We ran DFT-r2SCAN on tetragonal SiPb [I-4m2, #119] (on the lattice of SiSn) and found that its mean density of states in a window of roughly ±0.2 eV centred on EF is 0.380 states/eV per atom and its ⟨vF⟩ is 13.40 10⁵ m/s. We ran DFT-PBEsol on orthorhombic Ta2CN [Imm2, #44] (Imm2 order with 62% unlike pairs) and found that its cell length a is 2.976 Å, its unit cell dimension b is 11.42 Å, its lattice parameter c is 5.146 Å, its density ρ is 14.73 g/cm³ and its mean nearest-neighbour distance is 2.227 Å. We ran optB88-vdW on trigonal ordered SnS0.5Se1.5 [P3m1, #156] and found that its mean atomic volume is 26 Å³ per atom. We ran DFT-PBEsol on tetragonal Sc2V2CoCu [P4/mmm, #123] and found that its mean density of states in a window of roughly ±0.2 eV centred on EF is 0.784 states/eV per atom, its spin polarization ratio near the Fermi energy is 2.00 % and its maximum site-projected spin moment is 0.667 μ_B. When hexagonal Nb4C3Hf [P63/mmc, #194] is calculated with PET-OMat-S (machine-learned potential), the incompressibility is 198 GPa. When InAsO4 [P3121] (+0.8% biaxial strain in the (0001) plane) is calculated with DFT-PBEsol, the out-of-plane strain normal to (0001) is -0.318 %. When trigonal GeSi5 [P3m1, #156] (at 2 GPa) is calculated with PET-MAD-S 1.6 (machine-learned potential), the wavenumber of the lowest-lying optical phonon at the Brillouin zone centre (negative if imaginary) is 57.76 cm^-1. When orthorhombic InAlPAs [Pmm2, #25] is calculated with GW (G0W0 from PBE), the computed energy band gap is 1.7 eV. When tetragonal Ag2AlGaSe4 [I-4, #82] is calculated with DFT-PBEsol, the incompressibility is 61 GPa. When CdNi2O4 [I41/amd] is calculated with PET-OMat-S (machine-learned potential) (remark: doubtful: it relaxed to a cell whose proportions differ from the given one's by over 8%), the total energy with respect to the Fd-3m structure is -6.32 meV per atom. We ran DFT-PBEsol on hexagonal Sc2LuAlO6 [P-6m2, #187] (+3% uniaxial strain along [0001], other dimensions held) (remark: doubtful) and found that its directional harmonic mean hole mass ⟨1/mh*⟩⁻¹ is 1.058 mₑ. In the lab, LaCoO3 (R-3c) shows a = 5.438, c = 13.118 Å (powder XRD) and a density of 7.28 g/cm³ (298 K, from lattice constants). We ran DFT-PBEsol on rhombohedral lanthanum cobaltite (LaCoO3) [R-3c, #167] and found that its cell length a is 5.417 Å, its lattice parameter c is 12.83 Å, its density ρ is 7.511 g/cm³ and its mean nearest-neighbour distance is 2.014 Å.